* HfTa<sub>5</sub>C<sub>6</sub> (P-3m1): PET-OMAD-S (machine-learned potential) atomic volume 11.1 A^3/atom
* Pt<sub>3</sub>Ag (Pm-3m): BLYP atomic volume 17.1 A^3/atom [experimental value: volume = 14.83 Å³/atom (diffraction)]
* Hf<sub>2</sub>WC<sub>3</sub> (I4/mmm): PET-OMat-S (machine-learned potential) atomic volume 11.7 A^3/atom
* Mo, (001) biaxial strain, ε = +1.6%: rSCAN atomic volume 16.0 A^3/atom [experimental value: unstrained Mo (Im-3m): volume = 15.58 Å³/atom (diffraction)]
* rhombohedral LaOF (R-3m): PET-OMat-S (machine-learned potential) atomic volume 16.1 A^3/atom [experimental value: volume = 15.96 Å³/atom (diffraction)]
* TaReS<sub>3</sub>Te (P3m1): optB88-vdW atomic volume 21.1 A^3/atom
* Au<sub>6</sub>InSn (P4/mmm): PBEsol atomic volume 18.1 A^3/atom
* TaAsCl (P-6m2): PBE+D3(BJ) atomic volume 19.4 A^3/atom
* Mg3ZnO4 (Pmmm), -3% uniaxial strain along [100]: WC atomic volume 9.4 A^3/atom
* GeSi<sub>2</sub>N<sub>4</sub> (P2<sub>1</sub>/m): PBEsol atomic volume 11.1 A^3/atom
* Zr<sub>2</sub>Ti<sub>2</sub>Hf<sub>3</sub>Si<sub>5</sub> (C2), at a pressure of 4.5 GPa: r²SCAN atomic volume 17.0 A^3/atom
* beta-MnO<sub>2</sub>, +2% [001] uniaxial strain: MACE-MPA-0 (machine-learned potential) atomic volume 9.9 A^3/atom [experimental value: unstrained MnO2 (P42/mnm): volume = 9.24 Å³/atom (diffraction)]